Computed values

L11 CoPt (space group R-3m) | DFT (PBEsol) | cell volume per atom 13.1 Å^3/atom [experiment: CoPt (P4/mmm): volume 13.34 Å³/atom (diffraction)]